Experimentally, MnSO4 (Cmcm) has a volume of 12.09 Å³/atom (diffraction). Within DFT-r2SCAN, α-MnSO₄ (spins ferromagnetic) is found to have a volume of 12.0 Å³/atom.